Calculated properties

Formula, Symmetry, experiment, Functional, Formation energy per atom [eV atom⁻¹]
manganese tantalum oxide (Mn₃Ta₂O₈), I4₁/a, -, MS2, -2.29
tetragonal lanthanum oxychloride, P4/nmm, "formation enthalpy = -1014 kJ/mol, or -3.502 eV/atom (powder, average of published experimental values)", vdW-DF2, -3.53
potassium gallium tin selenide (KGaSnSe₄), I222, -, LDA, -0.66
Pt-Al compound Pt₂Al₃, P-3m1, formation enthalpy = -475 kJ/mol (quoted from the de Boer and Pretorius compilations), PBE, -0.99
L12 NbRh₃, -, -, optB88-vdW, -0.54
ICl (iodine chloride), P2₁/c, formation enthalpy = -8.4 kcal/mol (298 K), PBEsol, -0.20
beta-caesium sulphate, -, formation enthalpy = -1443 kJ/mol (orthorhombic), HSE06, -1.93
F2 S3 Sn1 Sr2, Pnma, -, "r2SCAN, corrected for spin-orbit coupling", -2.43